{"compound": "monoclinic RhAlBr6", "space_group": "C2, no. 5", "system": "lattice parameters set to RhAlCl6 values", "method": "HSE06+D3", "mean distance to the nearest neighbour [Å]": 2.434, "mean distance from the Br site to its 2 nearest neighbours [Å]": 2.435}
{"compound": "tetragonal CaPd2SiAs", "space_group": "I4mm, no. 107", "method": "DFT-LDA", "theoretical band gap [eV]": 0.00}
{"compound": "trigonal Mn9CoPt2", "space_group": "P-3m1, no. 164", "method": "HSE06 hybrid DFT", "remark": "not the ground state", "density of states within about 0.4 eV of the Fermi level [states/eV per atom]": 0.376, "spin polarisation near the Fermi level [%]": 5.15}
{"compound": "monoclinic SrCaPb2TeSe2S", "space_group": "Pm, no. 6", "method": "HSE06 hybrid DFT", "theoretical band gap [eV]": 2.13}
{"compound": "TaV5C3", "space_group": "R3", "system": "on the lattice of TaNb5C3", "method": "r2SCAN meta-GGA", "remark": "doubtful", "phonon-limited resistivity at 300 K [μΩ cm]": 181.2}
{"compound": "monoclinic MgCd2BeSe4", "space_group": "Pm, no. 6", "method": "r2SCAN meta-GGA", "lowest optical phonon at the zone centre (negative if imaginary) [cm⁻¹]": 31.75, "mean electronic relative permittivity": 5.592, "long-wavelength refractive index (mean over directions)": 2.365}
{"compound": "monoclinic Pb3ZnSeTe3", "space_group": "Cm, no. 8", "method": "DFT (PBEsol)", "remark": "without LO-TO splitting", "highest zone-center phonon [cm⁻¹]": 209}
{"compound": "Ag5Ge", "space_group": "C2/m", "method": "DFT (PBEsol)", "remark": "without LO-TO splitting", "highest zone-center phonon [cm⁻¹]": 168}
{"compound": "Hf2Ti2C3", "space_group": "I4/mmm", "system": "on the lattice of Hf2Mo2C3", "method": "r2SCAN+SOC", "theoretical band gap [eV]": 0.00}
{"compound": "Zr2Ni2Si", "space_group": "Immm", "method": "r2SCAN meta-GGA", "formation energy [eV per atom]": -0.69}
{"compound": "KCuCl2", "space_group": "R-3m", "system": "-1% biaxial strain in the (0001) plane", "method": "WC", "volume [Å³ per atom]": 34.6}
{"compound": "rhombohedral RbNaPtH2", "space_group": "R3m, no. 160", "method": "HISS", "theoretical band gap [eV]": 2.80}
{"compound": "rhombohedral InGa4P4Sb", "space_group": "R3m, no. 160", "method": "PET-OMAD-S (machine-learned potential)", "shear modulus (Hill average) [GPa]": 31.20, "Young's modulus (Hill average) [GPa]": 81.00, "elastic constant C11 [GPa]": 108.1, "elastic constant C12 [GPa]": 45.41, "elastic constant C13 [GPa]": 40.44, "elastic constant C33 [GPa]": 135.1}
{"compound": "rock salt gallium(III) nitride", "method": "PET-OMAD-S (machine-learned potential)", "elastic Debye temperature [K]": 715.2, "observed": "GaN (P63mc): Debye temperature 600 K (298 K)"}
{"compound": "CABB double perovskite", "system": "pressure: 4 GPa", "method": "DFT (PBEsol)", "hole mass (harmonic mean over directions) [m_e]": 0.282, "shear modulus (Hill average) [GPa]": 14.54, "Young's modulus (Hill average) [GPa]": 39.54, "elastic constant C11 [GPa]": 86.87, "elastic constant C12 [GPa]": 26.99, "observed": "Cs2AgBiBr6 (Fm-3m) at ambient pressure: Young's modulus 22.6 GPa, C11 40.2 GPa (single crystal, 293 K, Brillouin light scattering), C12 19.4 GPa (single crystal, 293 K, Brillouin light scattering)"}
{"compound": "tetragonal WPtAu", "space_group": "P4/nmm, no. 129", "method": "WC", "theoretical band gap [eV]": 0.00}
{"compound": "tetragonal TaPt2", "space_group": "I4/mmm, no. 139", "method": "PBEsol+SOC", "density of states within about 0.2 eV of the Fermi level [states/eV per atom]": 0.440, "mean Fermi velocity [10⁵ m/s]": 4.734}
{"compound": "tetragonal ZrTiCo2Cu2In2", "space_group": "P-4m2, no. 115", "system": "+0.8% biaxial strain parallel to (110)", "method": "DFT (PBEsol)", "remark": "without LO-TO splitting", "highest zone-center phonon [cm⁻¹]": 239}
{"compound": "rhombohedral HfZrAsP", "space_group": "R3m, no. 160", "method": "HSE06 hybrid DFT", "density of states within about 0.2 eV of the Fermi level [states/eV per atom]": 0.087}
{"compound": "orthorhombic TaW2CN2", "space_group": "Amm2, no. 38", "method": "PET-OMAD-S (machine-learned potential)", "remark": "without LO-TO splitting", "highest zone-center phonon [cm⁻¹]": 651}
{"compound": "anosovite-type tritantalum pentanitride", "system": "+2.25% biaxial strain parallel to (010)", "method": "DFT (PBEsol)", "lowest optical phonon at the zone centre (negative if imaginary) [cm⁻¹]": 78.86, "mean lattice thermal conductivity at 300 K [W/(m K)]": 8.720, "mean lattice thermal conductivity at 300 K with a single isotope of each element [W/(m K)]": 8.721}
{"compound": "rhombohedral Mg2In2O5", "space_group": "R3m, no. 160", "method": "rev-vdW-DF2", "electron effective mass [electron masses]": 0.25}
{"compound": "Sc3Cu2Zn3", "space_group": "P-62m", "method": "TM", "theoretical band gap [eV]": 0.00}
{"compound": "rhombohedral KNdTe2", "space_group": "R-3m, no. 166", "method": "SevenNet-l3i5 (machine-learned potential)", "formation energy [eV per atom]": -1.44}